Within HSE06, CdAs2O6 in P-31m is found to have a mean atomic volume of 11 A^3/atom. Experimentally, CdAs2O6 (P-31m) has a volume of 10.91 Å³/atom (293 K, diffraction).

tetragonal Li₂PtAl₂ in #139 was studied in r2SCAN, where its modulus of rigidity equals 22 GPa and its modulus of elasticity equals 59 GPa.

Within r2SCAN, Mn2FeGa2Al in Pmm2 is found to have a modulus of rigidity of 74 GPa and a modulus of elasticity of 183 GPa.

orthorhombic Sb₂O₃ in #62 was studied in r2SCAN+rVV10, where its STH binding energy equals 0.36 eV and its position of the hole polaron level relative to the valence band edge equals 1.21 eV.

rhombohedral BaGdO₂ in #166 was studied in r2SCAN, where its modulus of rigidity equals 64 GPa and its modulus of elasticity equals 159 GPa.

the orthorhombic Fe₂PN₃ (100) surface in #36 was studied in r2SCAN (remark: may be polar), where its E_surf equals 1.8 J m⁻².

Within HSE06, double perovskite Ca₂AlNbO₆ is found to have a calculated band gap E_g of 5.2 eV.

Within HSE06, tetragonal HoPaO₄ in #141 (remark: 4f levels left out) is found to have a calculated band gap E_g of 4.5 eV.

the tetragonal KLa₂Au₄ (001) surface in #139 was studied in r2SCAN, where its E_surf equals 0.4 J m⁻².

Within HSE06, hexagonal Be₃Al₂N₄ in #194 is found to have a ΔE_f of -1.2 eV atom⁻¹.

tetragonal Mg₃Be₄CdH₁₆ in #81 was studied in r2SCAN, where its position of the hole polaron level relative to the valence band edge equals 3.80 eV and its STH binding energy equals 1.37 eV.

Within r2SCAN+rVV10, monoclinic CdSe₂O₅ in #15 is found to have a ΔE_f of -1.0 eV atom⁻¹. Measurements on CdSe2O5 (phase not stated) find a formation enthalpy of -827.7 kJ/mol (298 K, approximate, derived from dissolution enthalpy, acid solution calorimetry).

rhombohedral WBSe₂S in #160 was studied in HSE06+D3, where its calculated E_g (direct) equals 2.64 eV, its calculated band-gap energy (incl. SOC) equals 1.53 eV, its density ρ equals 7.66 g/cm^3 and its energy above the lowest-energy combination of other phases equals 48 meV per atom.

Within r2SCAN, the monoclinic KHf₄Nb₂N₉ (13-2) surface in #5 is found to have an E_surf of 1.3 J m⁻².

Within the study of a defect (r2SCAN+rVV10, against HSE06's band edges), interstitial H in WBSe3 in R3m is found to have a defect formation energy at mid-gap under the most favorable growth conditions of 1.78 eV.

monoclinic Be₂FeAl₃O₈ in #11 was studied in r2SCAN+U, where its mean atomic volume equals 8 A^3/atom.

Within r2SCAN, MnIn4As5 in I-4 is found to have a ΔE_f of -0.3 eV atom⁻¹.

Within HSE06, cubic Sc₃AsSe₃ in #214 is found to have a calculated E_g (direct) of 0.60 eV and a calculated band-gap energy (incl. SOC) of 0.45 eV.

Within r2SCAN+U, cubic CaCu₃Pt₄O₁₂ in #204 is found to have a ΔE_f of -1.0 eV atom⁻¹.

Within r2SCAN, rhombohedral NdMo₆As₂S₆ in #148 is found to have a mean atomic volume of 19 A^3/atom.

Mg3As2 in C2/m was studied in r2SCAN+rVV10, where its ΔE_f equals -0.7 eV atom⁻¹. As measured, Mg3As2 (cubic, Ia-3) has a formation enthalpy of -421 kJ/mol.

Within r2SCAN, AgNb2O6 in P21/c is found to have a ΔE_f of -2.3 eV atom⁻¹.

the orthorhombic Mg₁₂Zn₇Al₂ (001) surface in #65 was studied in the study of adsorption in HSE06+D4 (starting from r2SCAN's structures), where its ΔE_ads(OH) at the HSE06-D4 level equals -1.39 eV.

Within r2SCAN+rVV10, the orthorhombic Pd₃Cu₂Au₄Sn (112) surface in #47 is found to have an E_surf of 1.6 J m⁻².

Within r2SCAN, rhombohedral Zr₂CN in #166 is found to have a modulus of rigidity of 180 GPa and a modulus of elasticity of 436 GPa.

Within r2SCAN+rVV10, RbKBa4SbAsO2 in Pmma is found to have a net magnetic moment μ of 0.0 μB per atom.

Within r2SCAN, rhombohedral V₃Ge₂C₂ in #166 is found to have a ΔE_f of -0.4 eV atom⁻¹.

The (001) surface of Ni5Ir10Au3 in P4/mmm was studied in r2SCAN, where its ΔE_H* (r2SCAN) equals 0.08 eV, its ΔE_O* (r2SCAN) equals 2.90 eV and its r2SCAN adsorption energy of H relative to that of O equals -2.81 eV.

cubic BaPtSn in #198 was studied in r2SCAN, where its bulk modulus K equals 57 GPa.

zinc-blende ZnPo was studied in r2SCAN+rVV10, where its density ρ equals 7.33 g/cm^3, its energy above the lowest-energy combination of other phases equals -260 meV per atom and its E_coh equals 2.34 eV atom⁻¹. In experiments on it, the density is 7.2 g/cm³ (sphalerite).

tetragonal SrScSb in #129 was studied in r2SCAN+rVV10, where its density ρ equals 4.72 g/cm^3, its energy above the lowest-energy combination of other phases equals 60 meV per atom, its E_coh equals 3.94 eV atom⁻¹ and its DOS at E_F equals 0.62 per eV per atom.

Within r2SCAN+rVV10, monoclinic Mg₂CdBe₂Te₅ in #9 is found to have a highest hole effective mass in any crystal direction of 1.48 m0, a splitting between the top two valence bands at the VBM of 0.04 eV, a minimum VB1–VB2 splitting over states near the VBM of 0.01 eV and a depth of the highest opposite-spin valence state below the valence band maximum of 0.00 eV.